Simulation summary

Task: estimate the AM05 result for CdSiO3 (R32).
Answer: computed widest DOS gap near the Fermi level EF 1.447 eV and computed HOMO-LUMO gap 1.447 eV
When CdSiO3 (P21/c) is measured, the band gap is 5.1 eV (powder, 10 K, synchrotron UV-VUV luminescence excitation edge).